ordered RbCl0.5I0.5 (space group P4/mmm) by r²SCAN+rVV10 (remark: doubtful) -> harmonic mean of the directional hole effective masses 0.965 m0
r-BN (space group R3m), sheet, 3 layers by rSCAN -> computed band gap Eg 4.76 eV; vs expt.: BN (R3m): optical gap 6.15 eV (film, 1 layer, 4 K, deep-UV reflectance contrast)
CoPt2Si6 (space group Immm) by SevenNet-l3i5 (machine-learned potential) -> bulk modulus K 152 GPa
ordered AlP0.5As0.5 (space group R3m), neutral vacancy on the As sublattice (VAs), 52-atom supercell under +1.2% (0001) biaxial strain ({111} of the parent cubic lattice) by DFT-PBE -> total spin magnetic moment of the cell 0.996 μB, maximum atom-resolved spin moment 0.099 μB
BAl2InSb2As2 (space group Amm2) by PET-OMAD-S (machine-learned potential) -> formation enthalpy 0.06 eV atom⁻¹
(1 1 0)-oriented LaZn2 surface (space group Imma), slab thickness = 9.8 Å by DFT-PBEsol -> N(E) within ~0.2 eV of EF 0.767 states/eV per atom
zinc-blende GaSb (space group F-43m), (110) surface, 10.8 Å film by DFT-PBEsol -> surface formation energy 0.57 J m⁻²
(1 0 0)-oriented ordered ZnSe0.5Te0.25S0.25 surface (space group I-42m), slab thickness = 14.2 Å by DFT (LDA) -> E_vac − E_VBM 4.97 eV
K2PtF6 (space group P-3m1), (10-10) surface, 20.4 Å film by HSE06@PBE -> conduction band minimum below the vacuum level 2.79 eV
ZnO (space group F-43m), (110) surface, 8.0 Å film by DFT-PBEsol -> computed band gap Eg 1.21 eV; vs expt.: bulk ZnO (zinc blende, F-43m): band gap 3.27 eV
(11-20)-oriented InAlNSb surface (space group P3m1), slab thickness = 3.9 Å by DFT (LDA) -> conduction band minimum below the vacuum level 3.83 eV
(1 0 0)-oriented LiSc surface (space group P4/nmm), slab thickness = 9.6 Å by DFT-r2SCAN -> E_vac − EF 3.11 eV
(1 0 0)-oriented SrAg2AlSb surface (space group I4mm), slab thickness = 4.4 Å by PET-OMat-S (machine-learned potential) -> surface formation energy 0.64 J m⁻²
InGaS2 (space group P-3m1), sheet, 1 layer by PBE+D3(BJ) -> harmonic mean of the directional hole effective masses 3.483 m0
VWSi4 (space group C2/m) by DFT-PBE -> minimum distance between any two atoms 2.569 Å
MoSSe (space group P-6m2), neutral vacancy on the S sublattice (VS), 24-atom host supercell, chemical potentials taken from the elemental phases by rev-vdW-DF2 -> energy of formation 3.46 eV
(11-20)-oriented InGaS3 surface (space group R3c), slab thickness = 9.7 Å by PW91 -> computed band gap Eg 0.92 eV; vs expt.: bulk InGaS3 (P61): band gap 2.73 eV (imaging spectroscopic ellipsometry)
CdSnS2 (space group R3m), sheet, 2 layers by PBEsol+D3(BJ) -> computed minimum direct band gap 0.807 eV
(1 1 0)-oriented ordered In0.5Ga0.5 surface (space group Pm-3m), slab thickness = 12.5 Å by LDA (VWN) (remark: doubtful) -> N(E) within ~0.2 eV of EF 0.511 states/eV per atom
LaMnAs (space group P4/nmm) by DFT-PBEsol -> volume per atom 19.9 A^3/atom
delta-niobium mononitride by DFT-PBEsol -> volume per atom 10.5 A^3/atom; vs expt.: volume 10.47 Å³/atom (diffraction)
(1 1 0)-oriented TiVGe4 surface (space group F222), slab thickness = 6.5 Å by DFT (LDA) -> E_vac − EF 4.42 eV
aluminium phosphide (space group I-4m2), Pb atom occupying an Al lattice site (PbAl), (001)-oriented, in-plane biaxial strain of -2%, 1 of 16 sites doped by vdW-DF-C09 (remark: doubtful: the moment doesn't fit the electron count, so bands are partly filled on this k-mesh) -> computed largest energy gap near the Fermi level 1.056 eV, computed E_LUMO − E_HOMO 0.000 eV; vs expt.: undoped AlP (F-43m): band gap 2.5 eV (4 K, excitonic edge of the indirect gap)
PbSnTe2 (space group R-3m), neutral antisite Te on the Pb sublattice (TePb), periodic cell with 28 atoms by DFT (LDA) (remark: doubtful: the moment doesn't fit the electron count, so bands are partly filled on this k-mesh) -> total spin magnetic moment of the cell 0.518 μB, maximum atom-resolved spin moment 0.133 μB